According to DFT-LDA, a 2D slab of ordered FeSe0.25S0.75 (remark: doubtful) has an electron work function of 4.79 eV.

According to GGA-PBEsol, the (100) surface plane of tetragonal SrSnP (P4/nmm) (6.5 Å thick) has an E_surf of 0.74 J/m^2.

According to r2SCAN meta-GGA, Zr substituting for Hf in HfMoN2 (P-6m2) (25% Zr) (remark: doubtful: differences from other cells or methods may come from unequal k-meshes, smearings or other settings) has a density of states N(E) averaged over approximately E_F ± 0.4 eV of 0.503 states/eV per atom.

At the GGA-PBE level, the neutral S(W) defect in hexagonal WTiS2Te2 (P-6m2) (vs. pure elements, 24 atoms/cell) (remark: doubtful: it includes the strain energy of another functional's geometry) shows a defect formation energy of 1.63 eV.

At the GGA-PBEsol level, the Fe(Zn) defect (site 2 of 2) in orthorhombic ordered Mg0.4Zn0.6O (Imm2) (substitution level 1/9) (remark: doubtful: the moment doesn't fit the electron count, so bands are partly filled on this k-mesh) shows a total magnetic moment per cell of 4.297 μ_B and a largest local magnetic moment (spin contribution) of 3.591 μ_B.

At the MACE-MPA-0 (machine-learned potential) level, thortveitite (Sc2Si2O7) shows a mean atomic volume of 11.9 A^3/atom. In experiments on it, the volume is 11.47 Å³/atom (diffraction).

At the GGA-PBEsol level, the Ag(Ru) defect in orthorhombic RuB2 (substitution level 1/16) shows a density of states N(E) averaged over approximately E_F ± 0.4 eV of 0.280 states/eV per atom.

According to MACE-MPA-0 (machine-learned potential), ScSbSe2Te (R3m) (remark: doubtful: it includes the strain energy of another functional's geometry) has a formation energy from the elements of -0.78 eV atom⁻¹.

According to GGA-PBEsol, the (001) surface plane of tetragonal WSi2 (7.8 Å thick) has a density of states N(E) averaged over approximately E_F ± 0.2 eV of 0.585 states/eV per atom.

At the r2SCAN meta-GGA level, the (101) surface plane of tetragonal Ca3Cu2O4Cl2 (I4/mmm) (11.5 Å thick) shows an electron work function of 5.23 eV.

According to r²SCAN+rVV10, the Hf(Zr) defect in trigonal ZrSn2S6 (P-3m1) (substitution level 1/4) has a calculated largest E_g near the Fermi energy of 1.177 eV and a calculated HOMO-LUMO gap of 1.177 eV.

According to r2SCAN meta-GGA, monoclinic Hf2TiVO8 (Pm) has a largest local magnetic moment (spin contribution) of 0.728 μ_B.